When the (11-20) surface of In2PSb [P3m1] (8.7 Å film) is calculated with MACE-MPA-0 (machine-learned potential), the γ_surf is 0.33 J m-2.

Measurements on SnSe (orthorhombic (GeS-type, Pnma)) find an ionisation energy of 4.92 eV ((100) face, XPS secondary cut-off). When a sheet of α-SnSe [Pnma] (3 layers) is calculated with HSE06@PBE, the IP is 4.64 eV.

We ran DFT (LDA) on the (112̄0) surface plane of Al₂Cu [P3̄m1] (d_slab = 7.1 Å) (remark: doubtful) and found that its density of electronic states g(E) within roughly 0.2 eV on either side of the Fermi level is 0.499 states/eV per atom.

We ran LDA (VWN) on a 2D sheet of rhombohedral MoS₂ (1-layer) and found that its CBM effective mass is 0.46 mₑ.

We ran DFT (r2SCAN) on the (111) surface of vacancy-ordered double perovskite Rb2SnBr6 [Fm-3m] (6.1 Å film) and found that its EA is 4.51 eV.

When the (110) surface plane of W₂AlSi₃ [P4mm] (d_slab = 4.6 Å) is calculated with DFT-PBE, the electron work function is 4.52 eV.

When PtAuBiSn [P3m1] is calculated with DFT-PBE, the density of electronic states g(E) within roughly 0.4 eV on either side of the Fermi level is 0.470 states/eV per atom.

When unstrained TiO2 (anatase, I41/amd) is measured, a = 5.36, c = 9.53 Å (C-centred tetragonal cell, Z = 8, X-ray diffraction). We ran DFT-PBEsol on TiO₂ [I4₁/amd] (+2.4% biaxial strain in the (001) plane) and found that its cell length a is 6.042 Å and its c-axis length is 8.025 Å.

When the point defect Sc_Ta in TaNbS₃Se [P3m1] (1/4 substitution) is calculated with PET-OMat-S (machine-learned potential) (remark: doubtful: it includes the strain energy of another functional's geometry), the ΔE_sub is -0.41 eV.

We ran CHGNet 0.3.0 (machine-learned potential) on the (010) surface plane of HfPdSi [Pnma] (d_slab = 3.8 Å) and found that its γ_surf is 1.21 J m-2.

When the (112̄0) surface plane of CdHgTe₂ [P3m1] (d_slab = 9.2 Å) is calculated with DFT-PBEsol, the computed lowest direct bandgap is 1.172 eV.

We ran DFT (LDA) on Cu₂As [P4/nmm] and found that its density of electronic states g(E) within roughly 0.2 eV on either side of the Fermi level is 0.358 states/eV per atom.

We ran r2SCAN+rVV10 on Te substituting for S (site 3 of 4) in NbMoS4 [Cm] (1 in 24) and found that its density of electronic states g(E) within roughly 0.4 eV on either side of the Fermi level is 0.477 states/eV per atom.

We ran hybrid DFT (HSE06) on the (100) surface plane of tetragonal ZrO₂ (d_slab = 9.1 Å) and found that its IP is 6.02 eV.

When the (010) surface of WGeSi [Cm] (6.9 Å film) is calculated with DFT-PBEsol, the γ_surf is 2.21 J m-2.

When Mg₂Zn₃Cd₃O₈ [Pm] is calculated with MACE-MPA-0+D3(BJ) (machine-learned potential), the average volume per atom is 13.6 Å³/atom.

When the (112̄0) surface plane of CuPt-ordered Ga₂PAs [R3m] (d_slab = 8.0 Å) is calculated with DFT-PBEsol, the γ_surf is 0.78 J m-2.

We ran DFT-PBE on a neutral Al vacancy (site 2 of 2) in Al4C3 [C2/m] (under +1.2% of biaxial strain in the (11-20) plane, 28-atom cell) and found that its mean outward NN displacement Δr around the defect is 0.177 Å and its largest displacement of a host atom is 0.287 Å.

When the neutral point defect V_Cd in CdZnO₂ [P4/mmm] (32-atom simulation cell) is calculated with DFT (LDA) (remark: doubtful), the density of electronic states g(E) within roughly 0.4 eV on either side of the Fermi level is 0.262 states/eV per atom.

When the (0001) surface plane of alpha-quartz GeO₂ [P3₁21] (d_slab = 5.8 Å) is calculated with DFT-PBE, the EA is 6.14 eV.

We ran DFT-PBEsol on SnSi5 [P2/m] and found that its computed HOMO-LUMO gap is 0.000 eV.

We ran DFT-PBE on CoNi₃Si₈ [Pm3̄m] and found that its density of electronic states g(E) within roughly 0.4 eV on either side of the Fermi level is 0.214 states/eV per atom.

When the point defect Zn_Hg in MgPtHgSi [P6₃mc] (1/8 substitution) is calculated with DFT-PBE, the density of electronic states g(E) within roughly 0.4 eV on either side of the Fermi level is 0.348 states/eV per atom.

When the point defect S_I (8-fold site) in Li₄PbSe₂I₂ [P4/mmm] (12.5% S substitution) is calculated with DFT-PBE (remark: doubtful: the moment doesn't fit the electron count, so bands are partly filled on this k-mesh), the computed maximum gap around the Fermi energy is 0.807 eV and the computed HOMO-LUMO gap is 0.000 eV.

When the (100) surface plane of Sc₄InN₅ [C2/m] (d_slab = 9.2 Å) is calculated with DFT (LDA) (remark: doubtful: it includes the strain energy of another functional's geometry), the γ_surf is 3.47 J m-2.

When the (010) surface plane of FeB₄ [Pnnm] (d_slab = 10.5 Å) is calculated with DFT (LDA) (remark: doubtful), the density of electronic states g(E) within roughly 0.2 eV on either side of the Fermi level is 0.265 states/eV per atom.

We ran DFT-PBEsol on the point defect Zn_Co (next to 8 Co and 4 Ir) in IrCo₃ [Cmmm] (16.7% Zn substitution) and found that its density of electronic states g(E) within roughly 0.4 eV on either side of the Fermi level is 1.445 states/eV per atom, its spin polarisation near the Fermi level is -37.88 %, its total magnetic moment per cell is 7.423 μB and its maximum local spin moment is 1.643 μB.

We ran DFT-PBEsol on the (100) surface plane of La₂Sb [I4/mmm] (d_slab = 4.6 Å) and found that its density of electronic states g(E) within roughly 0.2 eV on either side of the Fermi level is 1.774 states/eV per atom.

When Cr₂TaNbO₈ [Imm2] is calculated with DFT-PBE, the harmonic mean of the directional hole effective masses is 1.837 mₑ and the maximum local spin moment is 2.962 μB.

When the (010) surface plane of PdAuSn₈ [C222] (d_slab = 11.5 Å) is calculated with DFT (r2SCAN), the density of electronic states g(E) within roughly 0.2 eV on either side of the Fermi level is 0.405 states/eV per atom.

When the (100) surface plane of Ni₂InBi [Pmn2₁] (d_slab = 4.0 Å) is calculated with DFT (r2SCAN), the density of electronic states g(E) within roughly 0.2 eV on either side of the Fermi level is 0.734 states/eV per atom.

When the (001) surface plane of La₂CdSnO₆ [P2₁/c] (d_slab = 9.0 Å) is calculated with DFT-PBEsol, the γ_surf is 0.90 J m-2.